Simulation summary

We ran PET-OMat-S (machine-learned potential) on NaGeAs in R3m and found that its G<sub>VRH</sub> is 20.35 GPa, its polycrystalline Young's modulus (Hill) is 50.70 GPa, its second-order elastic constant C<sub>11</sub> is 80.90 GPa, its second-order elastic constant C<sub>12</sub> is 19.70 GPa, its second-order elastic constant C<sub>13</sub> is 14.43 GPa and its second-order elastic constant C<sub>33</sub> is 49.50 GPa. When AgGaS2 (I-42d) is measured, the band gap is 2.67 eV (powder, UV-visible diffuse reflectance). We ran DFT-HSE06 on chalcopyrite AgGaS2 in I-42d and found that its calculated minimum direct energy gap is 2.271 eV. We ran DFT-PBEsol on Al<sub>4</sub>N<sub>2</sub>PSb in Pm (under uniaxial strain of +0.5% in the [001] direction) and found that its maximum distance from Sb to its first-shell neighbors is 2.642 Å and its mean transverse normal strain is -0.145 %. We ran DFT-PBEsol on In2Ga3N3Bi2 in R3m and found that its softest optical mode frequency at q = 0 (negative if unstable) is -27.32 cm⁻¹. When InAsO<sub>4</sub> in Cmmm is calculated with DFT-r2SCAN (remark: without LO-TO splitting), the top zone-centre optical mode is 806 cm⁻¹. When Ni<sub>2</sub>ZrSi<sub>2</sub> in I4/mmm (ε<sub>biax</sub> = -1.2% in the (001) plane) is calculated with DFT-PBEsol, the softest optical mode frequency at q = 0 (negative if unstable) is 178.3 cm⁻¹. We ran DD-RSH-CAM+SOC on Zn<sub>2</sub>RbBO<sub>3</sub>Cl<sub>2</sub> in R32 (at 1.5 gigapascals) and found that its calculated minimum direct energy gap is 8.645 eV. When Ni<sub>5</sub>Ti in Cmmm (under uniaxial strain of -2% in the [001] direction) is calculated with DFT (LDA), the volume is 11 Å³ per atom. We ran vdW-DF-cx on IrRhZn4Si2 in P-6m2 and found that its DOS within ~0.2 eV of E<sub>F</sub> is 0.186 states/eV per atom. When In<sub>4</sub>TaHf in P4/mmm (ε<sub>biax</sub> = +1% in the (001) plane) is calculated with DFT-HSE06, the calculated band gap is 0.0 eV. When HfK<sub>2</sub>TeO<sub>6</sub> in Fm-3m (under uniaxial strain of +1.2% in the [001] direction) is calculated with B3PW91, the calculated minimum direct energy gap is 4.433 eV. We ran DFT-PBEsol on MoWAl in Fmm2 and found that its elastic Debye temperature θ<sub>D</sub> is 386.3 K.